Compound	Symmetry	Case	experiment	Functional	Remark	Result
MgB2GeN4	I-42m	-	-	DFT (LDA)	-	electron effective mass 0.59 m_e
La2Pd4In3Si	P-4m2	-	-	r2SCAN+SOC	-	volume 22 Å³/atom
InSn2Sb3	Cm	-	-	DFT-r2SCAN	doubtful: it includes the strain energy of another functional's geometry	formation energy 0.1 eV/atom
Pb6SiO8	F-43m	-	-	DFT-HSE06	-	lattice constant a 10.68 Å; density 7.630 g/cm³; mean distance to the nearest neighbour 1.995 Å
CSe2	Cmce	under 0.5 GPa	-	evGW0@r2SCAN	-	calculated band gap 4.5 eV
Ba3RuO6	C2/m	-	-	DFT (LDA)	-	density of states within about 0.2 eV of the Fermi level 0.623 states/eV per atom
Mn2Ti3GaS8	R-3m	-	-	DFT-r2SCAN	not the ground state; doubtful	elastic constant C44 26.58 GPa; Poisson's ratio (Hill average) 0.331; longitudinal speed of sound in a polycrystal 5.912 km/s; transverse speed of sound in a polycrystal 2.973 km/s; elastic Debye temperature 369.8 K
CdZn2Te3	P3m1	-	-	MACE-MPA-0 (machine-learned potential)	-	bulk modulus 41 GPa
MnFeNi4Ga2	P4/mmm	+3% uniaxial strain along [001]	-	HISS	doubtful: it relaxed to a cell whose proportions differ from the given one's by over 8%	density of states within about 0.2 eV of the Fermi level 0.188 states/eV per atom; spin polarisation near the Fermi level 22.45 %; largest spin moment on one atom 4.199 μB; energy relative to the unstrained cell 4.267 meV/atom; uniaxial stress, positive in tension 3.879 GPa
ReWCr10	P-1	+3% (001) biaxial strain	-	DFT-PBEsol	-	volume 12 Å³/atom
Ti5Ru6	Immm	+2% (100) biaxial strain	-	DFT-PBEsol	-	density of states within about 0.4 eV of the Fermi level 0.714 states/eV per atom; energy relative to the unstrained cell 10.45 meV/atom; mean in-plane stress, positive in tension 5.855 GPa
C10H6F2AuI4N2	P-1	-	-	HSE06+D3(BJ)	-	calculated band gap 0.0 eV
BaPdP	P63/mmc	-	-	vdW-DF-cx	-	formation energy -1.0 eV/atom
KRb3Li4Te4	Fmm2	-	-	GW (G0W0 from r2SCAN)	-	calculated band gap 3.8 eV
chalcopyrite AgAlTe2	-	-3% (100) biaxial strain	unstrained AgAlTe2 (I-42d): volume = 29.31 Å³/atom (diffraction)	DFT-PBEsol	-	volume 29 Å³/atom
BaAgCuBi2	P4/nmm	-	-	AM05	-	formation energy -0.4 eV/atom
ScAgLiAl	F-43m	-	-	DFT-PBEsol	-	Poisson's ratio (Hill average) 0.231; longitudinal speed of sound in a polycrystal 5.728 km/s; transverse speed of sound in a polycrystal 3.386 km/s; elastic Debye temperature 438.9 K
Tl2NbO3F	I4mm	-	-	vdW-DF2	-	calculated smallest direct gap 2.552 eV
ordered Rb0.8Li0.2I	Immm	-	-	DFT-PBEsol	-	density 3.726 g/cm³; mean distance to the nearest neighbour 3.429 Å; lattice constant a 4.831 Å; lattice constant b 7.148 Å; lattice constant c 25.38 Å; mean distance from the Li site to its 6 nearest neighbours 3.287 Å
LiScHf2O6	R3	-	-	DFT-r2SCAN	-	volume 12 Å³/atom
W6PtCu	P4/mmm	-	-	DFT-PBEsol	-	volume 15 Å³/atom
CoFe2Ni9	P4/mmm	-	-	DFT-PBEsol	-	density 9.197 g/cm³; mean distance to the nearest neighbour 2.455 Å; lattice constant a 3.476 Å; lattice constant c 10.45 Å; mean distance from the Fe site to its 12 nearest neighbours 2.462 Å
Hf3SiO	Cmcm	at 1.5 GPa	-	DFT-r2SCAN	-	volume 16 Å³/atom
A15 V3Ga	Pm-3n	no spin	-	DFT-PBEsol	-	volume 13 Å³/atom
CdI2-type VTe2	-	ε_biax = +3% in the (0001) plane, all other strains zero	-	LDA+SOC	-	density of states within about 0.2 eV of the Fermi level 0.905 states/eV per atom; largest spin moment on one atom 0.851 μB; largest orbital moment on one atom, in size 0.005 μB
YRuIn5	P4/mmm	-	-	DFT-r2SCAN	-	density of states within about 0.2 eV of the Fermi level 0.381 states/eV per atom
SrBi2NbO6	R3	-	-	DFT-r2SCAN	-	volume 15 Å³/atom
Mg4S2I3Br	Cm	-	-	PET-OMat-S+D3(BJ) (machine-learned potential)	-	bulk modulus 29 GPa
Pb3CdSe2Te2	R-3m	+1.5% (11-20) biaxial strain	-	EV93	-	calculated band gap 0.8 eV
Li2BaSiO4	I-42m	+2% biaxial strain in the (100) plane, other dimensions held	-	evGW@r2SCAN	-	onset of strong absorption (10 per μm) 8.782 eV; reflectance at 589 nm 5.788 %; refractive index at 589 nm 1.634; extinction coefficient at 589 nm 0.000; refractive index at 193 nm 1.778; extinction coefficient at 193 nm 0.000
Cr3Sn	Pm-3n	keeping the Mo3Sn lattice	-	DFT-r2SCAN	-	density of states within about 0.2 eV of the Fermi level 1.429 states/eV per atom; spin polarisation near the Fermi level 68.38 %; largest spin moment on one atom 3.304 μB
AsTlF6	R-3	-	-	PET-MAD-S 1.6 (machine-learned potential)	-	volume 15 Å³/atom